First-principles data

We ran CHGNet 0.3.0 (machine-learned potential) on HfTiSi2 in Pmc21 and found that its mean atomic volume is 16 A^3/atom.
We ran DFT-PBE on a 2D sheet of MoReS2Te2 and found that its mean density of states in a window of roughly ±0.2 eV centred on EF is 0.491 states/eV per atom.
When PbCu2O2 in I41/amd is calculated with LDA+U, the mean atomic volume is 14 A^3/atom. In experiments on PbCu2O2 (C2/c), the volume is 15.08 Å³/atom (diffraction).
When Ba2RuNbO6 in P4/mmm is calculated with DFT (LDA), the mean density of states in a window of roughly ±0.2 eV centred on EF is 0.354 states/eV per atom and the maximum local spin moment is 0.566 μB.
When Y3Ti3Al2C2 in P4mm (under biaxial strain of +3% in the (100) plane) is calculated with PET-MAD-S 1.6 (machine-learned potential), the mean atomic volume is 20 A^3/atom.
When LiAgCO3 in P1 (ordered P1 structure with 67% unlike-atom pairs) is calculated with MACE-MPA-0 (machine-learned potential) (remark: doubtful: it relaxed to a cell whose proportions differ from the given one's by over 8%), the formation energy is -1.5 eV per atom.
When TiSi2GeO8 in P-1 is calculated with DFT-PBEsol, the polycrystalline transverse sound velocity is 5.706 km/s and the Debye temperature (elastic) is 911.6 K.
When CaCdPI in Pmm2 (at 1 GPa) is calculated with DFT-PBE (remark: without LO-TO splitting), the highest Γ-point phonon frequency is 334 1/cm.
We ran DFT-PBE on SrCaRu2O6 in I-42m (biaxially strained by +2.4% in the (001) plane, cell otherwise fixed) and found that its magnetic moment is 0.4 μB/atom.
We ran PET-MAD-S 1.6 (machine-learned potential) on In3P2As in Pmn21 and found that its formation energy is -0.4 eV per atom.
When Ni2Cu3Al3 in P-6m2 is calculated with MACE-MPA-0 (machine-learned potential), the Hill shear modulus is 53.62 GPa, the E_VRH is 141.3 GPa, the second-order elastic constant C11 is 211.1 GPa, the second-order elastic constant C12 is 117.0 GPa, the second-order elastic constant C13 is 60.02 GPa and the second-order elastic constant C33 is 269.4 GPa.
When Hf3Ti2N5 in R-3m (under biaxial strain of -1.5% in the (0001) plane) is calculated with DFT-PBE, the theoretical electronic band gap is 0.0 eV.